DFT results

Crystal	Space group	Case	measured	Theory	Result
cubic Laves phase MgCu2	-	-	bulk modulus = 88 GPa (single crystal, 300 K, adiabatic, from single-crystal elastic constants)	PBEsol	bulk modulus B 105 GPa
(111) TiNb2Cu surface	P4/nmm	-	-	r2SCAN	work function Φ 4.27 eV
V2Be3Zn	P63/mmc	(10-11) surface	-	PBEsol	surface energy per unit area 2.93 J/m^2
Cu3Sn2Ge3P6	I-43m	-	-	HSE06	net magnetization 0.00 μB/atom
L12 VCo3	-	-	-	r2SCAN	D_calc 8.73 g/cm³; E_coh 4.75 eV atom⁻¹; total DOS at the Fermi energy 0.658 per eV per atom
ThBeSbN	P4/nmm	-	-	r2SCAN	cell volume per atom 19.8 Å3/atom
AuCd-type MoIr	-	-	volume = 14.64 Å³/atom (diffraction)	r2SCAN	cell volume per atom 14.7 Å3/atom
Li4CoH4	I4/m	-	-	r2SCAN	formation energy -0.30 eV atom⁻¹
WMoSe4	Pmma	-	WMoSe4 (alloy, P63/mmc): smallest direct gap = 1.56 eV (optical absorption at room temperature)	HSE06	calculated lowest direct bandgap 1.60 eV
BiCdO2Br	Pnma	-	-	r2SCAN with the gap of HSE06, with independent particles	film extinction coefficient at 193 nm 1.21; index of refraction of the film at 193 nm 2.43
NaMn2Ge2	I4/mmm	-	-	revTPSS	highest magnetic moment on any atom 2.99 Bohr magnetons; saturation magnetisation μ_0M_s 0.00 T; magnitude of the spin polarization at the Fermi level 0.00 %; energy of the lowest non-ferromagnetic order relative to the ferromagnetic state -17 meV per magnetic atom
Ti3SiC3	P63mc	-	-	r2SCAN	formation energy -0.76 eV atom⁻¹